27R-SiC [R3m], +1.5% uniaxial strain along [0001] by DFT (PBEsol) → lattice constant a 3.074 Å, lattice constant c 69.02 Å, density 3.182 g/cm³, mean distance to the nearest neighbour 1.888 Å, shortest distance from C to its first shell of neighbours 1.887 Å, longest distance from C to its first shell of neighbours 1.915 Å [experiment: unstrained SiC (27R, R3m): a = 3.073, c = 67.86 Å, density 3.21 g/cm³]
orthorhombic Al1 In2 N3 [Immm, #71], with the lattice vectors of Sc2AlN3 by r2SCAN meta-GGA → transverse speed of sound in a polycrystal 4.516 km/s, elastic Debye temperature 684.4 K
Mo1 Se1 Te1, sheet, biaxial strain ε∥ = +1.2% by DFT (PBEsol) → mean distance to the nearest neighbour 2.594 Å, height between the outermost atoms 3.443 Å, shortest distance from Se to its first shell of neighbours 2.540 Å, longest distance from Se to its first shell of neighbours 2.540 Å
tetragonal Ag1 In1 [P4/mmm, #123], +3% (110) biaxial strain by DFT-LDA → volume 19.7 Å³/atom
cubic Ru1 Si1 V1 [F-43m, #216] by r2SCAN meta-GGA → volume 15.3 Å³/atom
cubic Hf1 Ti1 W4 [F-43m, #216] by DFT (PBE) → formation energy -0.07 eV/atom
trigonal Si9 Sn7 [P3m1, #156] by r2SCAN meta-GGA → formation energy 0.25 eV/atom
rhombohedral C1 Hf2 N4 Zr3 [R-3m, #166], -0.5% (0001) biaxial strain by PET-MAD-S 1.6 (machine-learned potential) → energy relative to the unstrained cell 0.749 meV/atom, mean in-plane stress, positive in tension -1.988 GPa
S2 Se2 Ta1 W1, sheet, biaxial strain ε∥ = +1.5% by DFT (PBEsol) (remark: doubtful) → work function 5.79 eV
monoclinic Ni1 Pt1 Ru2 Si4 [Pm, #6] by MACE-MPA-0 (machine-learned potential) → lowest optical phonon at the zone centre (negative if imaginary) 97.18 cm⁻¹
tetragonal H2 Li1 Na1 [P4/mmm, #123], +2% (001) biaxial strain by r2SCAN meta-GGA → hole mass (harmonic mean over directions) 0.768 m_e
tetragonal Hf1 O6 Pb2 Zr1 [P4/mmm, #123] by optB86b-vdW (remark: doubtful: it includes the strain energy of another functional's geometry) → formation energy -2.73 eV/atom
rutile SnO2 by WC (remark: doubtful: the gap is so narrow that the bands may be inverted) → electron effective mass 0.13 m_e [experiment: electron mass 0.3 m_e (density-of-states)]
hexagonal Hf1 N2 W1 [P-6m2, #187] by SevenNet-0 (machine-learned potential) → shear modulus (Hill average) 73.25 GPa, Young's modulus (Hill average) 202.5 GPa, elastic constant C11 411.7 GPa, elastic constant C12 263.3 GPa, elastic constant C13 193.0 GPa, elastic constant C33 453.8 GPa
MgV2O6 [C2/m] by DFT (PBEsol) → shortest distance from Mg to its first shell of neighbours 2.025 Å, longest distance from Mg to its first shell of neighbours 2.185 Å
SnSiO4 [P-421m] by r2SCAN meta-GGA → formation energy -2.26 eV/atom
orthorhombic O6 Sb2 W1 [Aea2, #41], +1% (010) biaxial strain by DFT (PBEsol) (remark: doubtful) → electron effective mass 1.55 m_e
CuPt-ordered Ga2SbAs [R3m] by BLYP → volume 29.0 Å³/atom
hexagonal Ag1 K5 Te3 [P-62m, #189] by DFT (PBEsol) → lowest optical phonon at the zone centre (negative if imaginary) 22.29 cm⁻¹
alpha-cristobalite SiO2 [P41212] by MACE-MPA-0 (machine-learned potential) → volume 15.5 Å³/atom [experiment: volume 14.27 Å³/atom (296 K, diffraction)]
hexagonal Nb1 P2 [P6/mmm, #191] by DFT (PBEsol) → density 5.980 g/cm³, mean distance to the nearest neighbour 2.525 Å, lattice constant a 4.139 Å, lattice constant c 2.898 Å, mean distance from the P site to its 3 nearest neighbours 2.390 Å [experiment: Nb1 P2 (C2/m): density 5.392 g/cm³ (X-ray)]
rhombohedral B3 In3 Sc1 [R3m, #160] by PET-OMat-S (machine-learned potential) → shear modulus (Hill average) 39.60 GPa, Young's modulus (Hill average) 96.66 GPa, elastic constant C11 123.4 GPa, elastic constant C12 18.53 GPa, elastic constant C13 25.20 GPa, elastic constant C33 134.9 GPa
tetragonal O6 Sr2 Ti1 Zn1 [P4/mmm, #123] by DFT (PBE) → density of states within about 0.2 eV of the Fermi level 0.705 states/eV per atom
orthorhombic Fe4 Ni1 [Fmmm, #69], +2% (001) biaxial strain by MACE-MPA-0 (machine-learned potential) → energy relative to the unstrained cell 9.254 meV/atom, mean in-plane stress, positive in tension 6.074 GPa
dhcp Pd [P63/mmc, #194], input structure in space group P63/mmc by GFN1-xTB (tight binding) → volume 15.9 Å³/atom [experiment: Pd (Fm-3m): volume 14.71 Å³/atom (diffraction)]
orthorhombic Cu3 Ni3 Sn2 [Amm2, #38] by DFT (PBE) → density of states within about 0.2 eV of the Fermi level 0.555 states/eV per atom
hexagonal In1 Se4 Ta1 [P-6m2, #187] by PBE+D3(BJ) → volume 22.7 Å³/atom
cubic Cu1 Fe2 Se4 [Fd-3m, #227] by DFT-LDA → volume 16.6 Å³/atom
MnNi3 [P4/mmm] by DFT (PBEsol) → magnetic moment 0.74 μB/atom [experiment: MnNi3 (Cu3Au(L1_2) type, ordered, Pm-3m): saturation moment per atom 1.1 μB (extrapolated to 0 K, highest reported value)]
rhombohedral C3 Hf2 N1 Ti2 [R-3m, #166], -3% uniaxial deformation along [0001] by PET-OMAD-S (machine-learned potential) → energy relative to the unstrained cell 12.56 meV/atom, uniaxial stress, positive in tension -12.20 GPa
hexagonal C1 N2 Ta2 Ti1 [P-6m2, #187] by DFT (PBEsol) → resistivity times mean free path, ρλ (along c) 15.15 10⁻¹⁶ Ω m²
γ′-Fe4C [Pm-3m, #221], -1.5% uniaxial deformation along [111] by RPBE → magnetic moment 1.64 μB/atom